Benchmark for NH4NaPO3F·H2O (Pc)

### Volume
| source | value | notes |
|---|---|---|
| r2SCAN+rVV10 | 9.22 Å³/atom | calculated |
| lab | 9.63 Å³/atom | 299 K, diffraction |